DFT (PBE) gives LiMn₂TeO₆ (space group Pc) a mass density of 4.93 g/cm^3, an energy relative to competing phases of 86 meV per atom and an E_coh per atom of 4.57 eV/atom.

PBEsol+DMFT at 600 K predicts that NiPCl₈ (space group F4̄3m) (double counting: following, kelvin: 600) has a relative spectral weight of the magnetic ions at the poorer edge of that gap of 8 %.

G0W0@r2SCAN gives elpasolite Rb₂NaYF₆ a minimum direct G0W0 band gap (r2SCAN starting point) of 11.16 eV and an Eg,dir − Eg (G0W0 on r2SCAN) of 0.00 eV.

r2SCAN meta-GGA predicts that Sr3Ca5Bi4 (space group P4mm) has an enthalpy of formation of -0.98 eV/atom.

r2SCAN meta-GGA gives Eu₃CuBe₂Ge₃ (space group P6̄m2) a cell volume per atom of 20.8 Å3/atom.

HSE06 hybrid DFT gives LiFeTcO4 (space group Imma) a computed band gap of 1.67 eV.

DFT (PBE) predicts that CrTiO₃F (space group Cc) has an enthalpy of formation of -2.66 eV/atom.

r2SCAN meta-GGA gives ZrWCoB₆ (space group Pmma) a largest local moment of 0.26 Bohr magnetons, a μ0M of 0.04 T, an absolute value of the spin polarization at EF of 14 % and a ferromagnetic stabilization energy relative to the lowest competing magnetic order of 1 meV per magnetic atom.

r2SCAN meta-GGA gives Pb₂CdF₆ (space group P3̄m1) a computed band gap of 4.09 eV.

the Hubbard-I limit (on PBEsol, with multiplets scaled to measurement) predicts that EuScO3 (space group R-3) has a charge transfer energy ΔCT from the occupied bands to the 4f shell of 3.2 eV and a Ln valence from DFT+Hubbard-I of 3.

r2SCAN+U predicts that Zr8Mo4O16(PO5)(PO4)7 (space group P1) has an enthalpy of formation of -2.83 eV/atom.

r2SCAN meta-GGA gives Gd2Pd2Sn (space group P4/mbm) a largest local moment of 7.06 Bohr magnetons, a μ0M of 0.00 T, an absolute value of the spin polarization at EF of 0.0 % and a ferromagnetic stabilization energy relative to the lowest competing magnetic order of -5 meV per magnetic atom.

r2SCAN meta-GGA gives IrSn (space group P2₁3) a modulus of rigidity (G) of 47 GPa and an elastic modulus (E) of 131 GPa.

r2SCAN meta-GGA gives Mg₂AlTaO₆ (space group R3) an ion-clamped dielectric constant (r²SCAN) of 3.55.

DFT (PBE) predicts that Cs₂NaVO₄ (space group Cmc2₁) has a mass density of 3.83 g/cm^3, an energy relative to competing phases of 23 meV per atom and an E_coh per atom of 4.71 eV/atom.

r2SCAN meta-GGA gives MgZnPo2 (space group P-4m2) an enthalpy of formation of -0.53 eV/atom.

DFT (PBE) gives ScPd₂Ag (space group Fm3̄m) a mass density of 8.89 g/cm^3, an energy relative to competing phases of 38 meV per atom, an E_coh per atom of 4.13 eV/atom and an electronic density of states at the Fermi level N(EF) of 0.59 per eV per atom.

HSE06 hybrid DFT gives Cs₂TlInF₆ (space group Fm3̄m) a computed min. direct gap of 5.74 eV.

DFT (PBE) gives HfWC2 (space group R-3m) a modulus of rigidity (G) of 210 GPa and an elastic modulus (E) of 512 GPa.

r2SCAN+rVV10 predicts that LuAuSe₂ (space group P2₁/c) has a mass density of 9.02 g/cm^3, an energy relative to competing phases of 89 meV per atom and an E_coh per atom of 4.69 eV/atom.

r2SCAN+U predicts that RbCoF₄ (space group P6̄2m) has a largest local moment of 3.07 Bohr magnetons, a μ0M of 0.00 T and a ferromagnetic stabilization energy relative to the lowest competing magnetic order of -95 meV per magnetic atom.

r2SCAN meta-GGA gives BaCd2Zn2 (space group I4/mmm) a mass density of 6.56 g/cm^3, an energy relative to competing phases of 49 meV per atom, an E_coh per atom of 1.67 eV/atom and an electronic density of states at the Fermi level N(EF) of 0.68 per eV per atom.

r2SCAN+rVV10 predicts that PbBrF (space group P4/nmm) has a modulus of rigidity (G) of 20 GPa and an elastic modulus (E) of 53 GPa.

r2SCAN+U+rVV10 gives LiMnTiI₆ (space group P312) a computed band gap of 1.24 eV.

r2SCAN+U predicts that Fe₂O₃ (space group P1̄) has an enthalpy of formation of -1.64 eV/atom. Measurements on Fe2O3 (trigonal, R-3c) find a formation enthalpy of -822.2 kJ/mol (293 K).

HSEsol gives Li₅Te₂I (space group R3m) a cell volume per atom of 24.4 Å3/atom.

DFT (PBE) predicts that Cr₅Si₃B (space group P6₃/mcm) has an enthalpy of formation of -0.33 eV/atom.

DFT (PBE) gives MnHf(BO₃)₂ (space group R3̄) an enthalpy of formation of -2.51 eV/atom.

r2SCAN meta-GGA gives Sr3V2H2O5 (space group Immm) a mass density of 5.04 g/cm^3, an energy relative to competing phases of -14 meV per atom and an E_coh per atom of 5.21 eV/atom.

r2SCAN+U gives LiMnO₂ (space group C2/c) a cell volume per atom of 9.2 Å3/atom. Experiment gives LiMnO2 (Pmmn) a volume of 9.26 Å³/atom (diffraction).

r2SCAN+rVV10 gives RhOCl (space group Pmmn) a mass density of 5.31 g/cm^3, an energy relative to competing phases of 86 meV per atom and an E_coh per atom of 4.18 eV/atom.

r2SCAN+rVV10 predicts that Mg₂NiH₄ (space group P2₁3) has a mass density of 2.79 g/cm^3 and an E_coh per atom of 2.83 eV/atom. Experimentally, Mg2NiH4 (C2/c) has a density of 2.685 g/cm³.